Simulation summary

Ca4GeSe5 [I4], neutral H interstitial, 30-atom cell / DFT-HSE06 (remark: doubtful: the run may have ended in a false, metastable or unconverged electronic or spin state) / computed widest gap near the Fermi level 1.258 eV / computed gap between filled and empty levels 0.000 eV / net spin moment of the cell 0.000 μB / largest spin moment on one atom 0.000 μB
triclinic Pb₃SSe₂ [P-1, #2], neutral vacancy on the Pb sublattice (site 3 of 4), supercell of 24 atoms / r2SCAN+SOC / computed widest gap near the Fermi level 0.322 eV / computed gap between filled and empty levels 0.000 eV
rutile GeO₂, Au atom occupying a Ge lattice site, sublattice concentration 1/16 / HISS / computed widest gap near the Fermi level 2.908 eV / computed gap between filled and empty levels 2.908 eV / net spin moment of the cell 1 μB / largest spin moment on one atom 0.488 μB; vs experiment: undoped GeO2 (rutile, P42/mnm): band gap = 4.68 eV
geikielite (MgO₃Ti) [R-3, #148], Cd atom occupying a Mg lattice site, sublattice concentration 1/8 / HISS / computed widest gap near the Fermi level 5.904 eV / computed gap between filled and empty levels 5.904 eV; vs experiment: undoped MgO3Ti (R-3): band gap = 3.7 eV (298 K)
cubic Gd₂O₃, Sr atom occupying a Gd lattice site (site 1 of 2), sublattice concentration 1/16 / DFT-HSE06 / computed widest gap near the Fermi level 5.066 eV / computed gap between filled and empty levels 0.000 eV / net spin moment of the cell 104 μB / largest spin moment on one atom 6.843 μB; vs experiment: undoped Gd2O3 (cubic, Ia-3): band gap = 5.4 eV
Sr2HgGe [Fm-3m] / DFT-HSE06 / computed widest gap near the Fermi level 0.232 eV / computed gap between filled and empty levels 0.232 eV
rhombohedral LaO₆Y₃ [R3, #146] / r2SCAN+D3(BJ) / computed widest gap near the Fermi level 4.787 eV / computed gap between filled and empty levels 4.787 eV
m-LaNbO₄, Ru atom occupying a Nb lattice site, sublattice concentration 1/4 / DFT-HSE06 (remark: doubtful) / computed widest gap near the Fermi level 1.854 eV; vs experiment: LaNbO4 (C2/c): optical gap = 4.35 eV (from a fit that allows for excitons, at an unstated temperature, by diffuse reflectance, on a powder)
monoclinic Cd₂MgTe₆Zn₃ [Pm, #6] / DD-r2SCANH / computed widest gap near the Fermi level 2.206 eV / computed gap between filled and empty levels 2.206 eV
monoclinic Cs₂SbTl [P2₁/m, #11], In atom occupying a Tl lattice site, x_In = 12.5% / DFT-HSE06 / computed widest gap near the Fermi level 0.840 eV / computed gap between filled and empty levels 0.840 eV
trigonal Al₂Mg₂Se₃Te₂ [P-3m1, #164], neutral Al antisite on the Mg site, supercell of 36 atoms / HSE06+D3(BJ) (remark: doubtful) / computed widest gap near the Fermi level 1.971 eV / net spin moment of the cell 0.500 μB / largest spin moment on one atom 0.023 μB
monoclinic La₂O₉SiTi₂ [C2/m, #12] / DFT-PBEsol / computed widest gap near the Fermi level 2.708 eV / computed gap between filled and empty levels 2.708 eV